Simulation summary

## β-N2SZr2
HSE06 results
calculated band gap: 1.42 eV
experimental value: N2SZr2 (P63/mmc): optical gap = 2.9 eV (film, nanostructure, 99 nm, ellipsometry)

## Mn6NiSiTi4 (space group No. 164), double counting: fixed, kelvin: 600
PBEsol+DMFT at 600 K with a fixed double counting results
magnetic ions' share of the states at the poorer edge of the gap by DMFT, taken as 0 if there is no gap or a wide band sets it: 0.0 %

## BrI2Rb (space group No. 198)
HSE06 results
calculated least direct gap: 2.99 eV

## B3Co2Mn (space group No. 63)
r2SCAN results
magnetic moment: 0.44 μB per atom